First-principles data

Task: estimate the HSE06@PBE result for an atomically thin sheet of Ge$_2$SSe (No. 11) (layer count 2).
Answer: electron affinity 3.26 eV

Task: estimate the LDA result for intermetallic RuCuAl$_4$ (No. 97).
Answer: density of states within about 0.2 eV of the Fermi level 0.490 states/eV per atom

Q: What does LDA give for the (11-20) surface of YAlO3 (R-3c) (7.9 Å film) (remark: doubtful: it includes the strain energy of another functional's geometry)?
A: The surface energy is 1.82 J/m².

Q: What does LDA give for LiAlPI (No. 160)?
A: The volume is 24.7 Å³ per atom.

Q: What does PBE give for a neutral H interstitial in HfGeO4 (Cmmm) (24-atom cell)?
A: The largest shift of a host atom is 0.236 Å.

Q: What does HSE06 give for a neutral Sc vacancy (next to 3 Se and 3 Te) in a sheet of BiSc3Se2Te3S (20-atom cell)?
A: The calculated gap between filled and empty levels is 0.000 eV.

Experiment gives Bi2Te3 (R-3m) an electron mass of 0.58 m_e (tetradymite, density-of-states).
Q: What does LDA give for bismuth telluride (Bi$_2$Te$_3$) (No. 166) (remark: doubtful: the gap is so narrow that the bands may be inverted)?
A: The mean electron mass is 0.08 electron masses.

In experiments on Fe3Ga (Fm-3m), the ordered moment is 1.7 μB (for Fe).
Task: estimate the r2SCAN+rVV10 result for L12 Fe$_3$Ga.
Answer: density of states within about 0.2 eV of the Fermi level 0.348 states/eV per atom, mean Fermi velocity 3.681 10⁵ m/s, spin polarisation near the Fermi level -50.61 % and largest spin moment on one atom 2.560 μB

Task: estimate the PBEsol result for the (010) facet of potassium silver oxide (KAgO$_2$) (No. 14) (3.7 Å thick).
Answer: surface energy 0.12 J/m²

Q: What does PBE0@PBE give for the (100) facet of GeSiN$_2$O (No. 4) (14.4 Å thick)?
A: The ionization potential is 8.17 eV.

Task: estimate the PET-OMat-S (machine-learned potential) result for a neutral germanium monovacancy (next to 2 Ge, 3 Si and 5 W) in WGeSi (No. 42) (27-atom cell, μ$_i$ = μ$_i$(pure element)).
Answer: defect formation energy 1.40 eV

Q: What does MACE-MPA-0 (machine-learned potential) give for the (010) facet of wurtzite-derived ZnSiN$_2$ (6.2 Å thick)?
A: The surface energy is 2.00 J/m².

Q: What does Tersoff (force field) give for Si$_7$Ge (No. 8)?
A: The highest zone-centre vibration of the computed cell is 527.6 cm⁻¹ and the energy of mixing from Ge and Si in the P63/mmc structure is 3.539 meV/atom.

When undoped AlN (wurtzite, P63mc) is measured, the band gap is 6.2 eV (300 K, direct).
Task: estimate the HSE06@PBE result for a carbon substitutional on nitrogen in wurtzite AlN (No. 186) (+0.75% (0001) epitaxial strain, dopant fraction 1/18).
Answer: calculated widest gap near the Fermi level 3.523 eV, calculated gap between filled and empty levels 1.310 eV and largest spin moment on one atom 0.175 μB

Q: What does PET-OMat-S (machine-learned potential) give for a silicon substitutional on indium in zinc-blende InSb (substitution level 1/16)?
A: The substitution energy is 0.96 eV.

Q: What does CHGNet 0.3.0 (machine-learned potential) give for aluminum gallium nitride (AlGa$_3$N$_4$) (No. 221)?
A: The volume is 9.5 Å³ per atom.

Task: estimate the SevenNet-0 (machine-learned potential) result for SnGeSb$_2$Se$_2$Te$_3$ (No. 8).
Answer: energy of formation -0.20 eV per atom

Q: What does PBEsol give for molybdenum chromium nitride (Mo$_2$CrN$_3$) (No. 155)?
A: The lattice constant a is 4.829 Å, the lattice constant c is 16.42 Å, the density is 8.587 g/cm³, the mean distance to the nearest neighbour is 2.069 Å and the mean distance from Cr to its 6 nearest neighbours is 2.078 Å.

Q: What does PBEsol give for a neutral oxygen monovacancy (next to 1 Hf and 1 Zr) in barium hafnium zirconium oxide (Ba$_2$HfZrO$_6$) (No. 123) (30-atom cell, μ$_i$ = μ$_i$(pure element)) (remark: doubtful: it includes the strain energy of another functional's geometry)?
A: The defect formation energy is 6.74 eV.

Task: estimate the PET-OMAD-S+D3(BJ) (machine-learned potential) result for the (11-20) surface of GaBNP (R3m) (9.6 Å film).
Answer: surface energy 1.86 J/m²

Q: What does PBEsol give for a (100) film of TiSi (about 11 Å thick)?
A: The calculated band gap is 0.00 eV.

Q: What does PBE give for GeSi$_3$ (No. 10)?
A: The calculated band gap is 0.25 eV.

Measurements on TaS2 (phase not stated) find a formation enthalpy of -354 kJ/mol (298.15 K).
Task: estimate the MACE-MPA-0 (machine-learned potential) result for TaS2 (R-3m) (remark: doubtful: it includes the strain energy of another functional's geometry).
Answer: energy of formation -1.02 eV per atom

Q: What does PBEsol give for the (0001) facet of hexagonal LaCl$_3$ (8.6 Å thick)?
A: The ionization potential is 7.06 eV.